[r²SCAN] SiGe in Cm: lattice constant a = 13.01 Å, lattice constant b = 3.922 Å, lattice constant c = 5.547 Å
[r²SCAN-L] In7GaP6Sb2 in Cm, #8: calculated widest gap near the Fermi level = 0.495 eV, calculated gap between filled and empty levels = 0.495 eV
[r²SCAN+D3(BJ)] ScSeCl in Pmmn, #59, atomically thin sheet, 1L: energy of formation = -2.16 eV/atom
[DD-RSH-CAM] Ga2Al3N5 in Imm2, #44, Cd(Ga), 1-in-10 replacement: calculated widest gap near the Fermi level = 2.853 eV, calculated gap between filled and empty levels = 1.484 eV, net spin moment of the cell = 1 μB, largest spin moment on one atom = 0.398 μB; vs expt.: Al0.6Ga0.4N (alloy, wurtzite, P63mc): band gap = 4.72 eV (film, 295 K, optical transmission)
[HSE06] Mn4ZnN3 in P63/mmc: largest spin moment on one atom = 3.884 μB
[r²SCAN+rVV10] LaScNiS3 in P21/m, #11, Cl(S) (4-fold site), 1-in-12 replacement: substitution energy = 0.55 eV
[r²SCAN] Ba2YOsO6 in Fm-3m, #225, Zr(Y), 1-in-4 replacement (remark: not the ground state; doubtful: differences from other cells or methods may come from unequal k-meshes, smearings or other settings): largest spin moment on one atom = 1.357 μB
[r²SCAN] Ba2YPd3Sb4 in C222, #21, Li(Pd) (4-fold site), 1-in-9 replacement: lattice constant a = 6.768 Å, lattice constant b = 6.752 Å, lattice constant c = 11.84 Å, mean distance from the doped site to its 4 nearest neighbours = 3.002 Å, change in volume per atom = 1.402 %
[PBE0] RbCl3 in R-3m, #166, F(Cl) (2-fold site), F doping level: 2.08%: calculated widest gap near the Fermi level = 3.833 eV, calculated gap between filled and empty levels = 3.833 eV
[r²SCAN] Hf3NbAl2C2 in P3m1, #156, Ge(Al) (next to 6 Al, 3 Hf and 3 Nb), 1-in-8 replacement: lattice constant a = 3.216 Å, lattice constant c = 14.19 Å, mean distance from the doped site to its 12 nearest neighbours = 3.057 Å, change in volume per atom = -0.541 %
[GGA-PBEsol] boron monoselenide, Al(B) in a sheet, 1-in-32 replacement: electron affinity = 3.12 eV
[r²SCAN] Ta2Re4W in C2/m, #12: volume = 15.7 Å³/atom
[r²SCAN+rVV10] LiCrBr4 in P2/m, #10: mean electron mass = 1.18 m_e
[r²SCAN+rVV10] (110)-oriented WMo2Cr surface in P4mm, #99, 8.7 Å thick film: work function = 4.78 eV
[GGA-PBEsol] HfTi9Ge6 in P312, #149, neutral Hf(Ti) (site 1 of 4), 32-atom supercell, elemental reference states: defect formation energy = -0.11 eV
[BEEF-vdW] Co5GeSi4 in P4/m, (110) surface, 13.6 Å film: density of states within about 0.2 eV of the Fermi level = 0.453 states/eV per atom
[HISS] Ba4Bi2O in P21/m, #11: calculated widest gap near the Fermi level = 1.174 eV, calculated gap between filled and empty levels = 1.174 eV
[r²SCAN+D4] InGa2Al2P5 in Cm, #8, neutral Va(P) (next to 1 Al, 1 Ga and 2 In), 30-atom supercell: net spin moment of the cell = 1 μB, largest spin moment on one atom = 0.174 μB
[sX-LDA] (10-10)-oriented zinc hexafluorostannate surface in R-3, #148, 6.0 Å thick film: ionization energy = 10.96 eV
[SevenNet-0 (machine-learned potential)] TaWNi12Ga2 in I4/mmm: bulk modulus = 207 GPa
[r²SCAN] Ba2Ca7 in P-31m, (10-11) surface, 10.1 Å film: mean distance to the nearest neighbour = 3.902 Å, distance between the film's outermost nuclei = 9.354 Å, shortest distance between two atoms = 3.772 Å
[r²SCAN] (110)-oriented Sc3Pd2 surface in P4/mmm, #123, 9.2 Å thick film: work function = 3.41 eV
[r²SCAN] (010)-oriented Nb2WTiO8 surface in Cmmm, #65, 6.9 Å thick film: surface energy = 1.06 J/m2
[GGA-PBEsol] (11-20)-oriented Li2Nb2Se3S surface in P3m1, #156, 3.4 Å thick film: surface energy = 1.14 J/m2